{"formula": "NbCo3B2", "sg": "P6/mmm", "xc": "HSE06", "density of states N(E) averaged over approximately EF ± 0.2 eV [states/eV per atom]": 0.297}
{"formula": "AgCuHgGeTe4", "sg": "I-4", "case": "-0.8% strain applied along the [110] axis", "xc": "PBEsol", "strain energy [meV per atom]": 0.272, "stress along the uniaxial loading direction (positive for tension) [GPa]": -0.357}
{"formula": "Mg4CuGa", "sg": "I422", "case": "+2.4% biaxial strain in the (110) plane", "xc": "N12-SX", "calculated energy gap [eV]": 0.0}
{"formula": "MnCo3", "sg": "P6_3/mmc", "case": "(0001) in-plane biaxial strain of -1%", "xc": "r2SCAN-L", "density of states N(E) averaged over approximately EF ± 0.2 eV [states/eV per atom]": 1.254, "spin polarization near the Fermi level [%]": 61.82, "highest spin moment of any atom [μ_B]": 1.675, "observed": "unstrained Co0.75Mn0.25 (alloy, Fm-3m): ordered moment 0.6 μB (for Co, average moment)"}